First-principles data

Task: estimate the HSE06 result for UB2C (Pmma) (remark: doubtful: it includes the strain energy of another functional's geometry).
Answer: enthalpy of formation -0.46 eV/atom

Q: What does PBEsol+D3 give for CS2 (Cmce, no. 64) (P = 2 GPa) (remark: doubtful)?
A: The harmonic average of the effective mass of holes over crystal directions is 0.955 m₀.

Task: estimate the PBEsol result for CeNi2Al3 (P6/mmm, no. 191).
Answer: cell parameter a 5.232 Å, c lattice constant 4.000 Å, mass per unit volume 5.927 g/cm3 and mean distance to the closest neighbouring atom 2.592 Å
Experimentally, CeNi2Al3 (P6/mmm) has a = 5.329, c = 4.052 Å (polycrystal, powder X-ray diffraction).

Task: estimate the PET-MAD-S 1.6 (machine-learned potential) result for WRu4Al3 (Cmmm, no. 65).
Answer: cell volume per atom 13.7 Å³ per atom

Task: estimate the PBEsol result for TiAu4Zn3 (P4/mmm, no. 123).
Answer: DOS near E_F (about ±0.4 eV) 0.483 states/eV per atom

Q: What does optB86b-vdW give for UIr2Ge2 (I4/mmm, no. 139) (biaxial ε_∥ = +3%, (001) plane) (remark: not the ground state)?
A: The magnetic moment per atom is 0.45 μ_B/atom.

Task: estimate the HSEsol result for Cr6SnSi (P3) (remark: doubtful: it includes the strain energy of another functional's geometry).
Answer: energy difference ΔE with respect to the Pm-3 ordered configuration -15.50 meV/atom

Q: What does HSE06 give for MgCdTe2 (P1, no. 1) (Cm atomic arrangement with 58% mixed pairs)?
A: The cell volume per atom is 34.5 Å³ per atom.

Task: estimate the PBEsol result for Sn4Ge4SeSTe6 (Pm, no. 6) (biaxial ε_∥ = +1%, (001) plane).
Answer: total energy per atom referenced to zero strain 1.235 meV/atom and mean in-plane stress σ_∥ (positive = tensile) 0.789 GPa

Q: What does rev-vdW-DF2 give for V2Se3SH2 (Cm, no. 8)?
A: The enthalpy of formation is -0.61 eV/atom.

Q: What does HSE06 give for TaAu3 (I4/mmm, no. 139)?
A: The DOS near E_F (about ±0.2 eV) is 0.307 states/eV per atom, the mean Fermi speed is 6.505 10⁵ m/s, the Voigt–Reuss–Hill shear modulus is 53.22 GPa, the Young's modulus (Voigt–Reuss–Hill average) is 146.6 GPa, the second-order elastic constant C11 is 267.8 GPa and the second-order elastic constant C12 is 134.7 GPa.

Q: What does LDA give for ScAlN2 (C2/m, no. 12) (at the lattice parameters of InAlN2)?
A: The calculated E_g is 0.76 eV.

Q: What does WC give for BaNi2Si (Pmmn, no. 59)?
A: The calculated E_g is 0.00 eV.

Q: What does HSE06+D3 give for CH3SiNO (Pnma, no. 62)?
A: The calculated E_g is 7.20 eV.

Q: What does r2SCAN+D3(BJ) give for C10H10Br4N2Pt (C2/m, no. 12) (at the lattice parameters of C10H10Cl4N2Pt)?
A: The electron effective mass is 2.39 m₀.

Q: What does PBEsol give for Sr3GeS (Pm-3m) (remark: without LO-TO splitting)?
A: The highest Γ-point phonon frequency is 302 1/cm.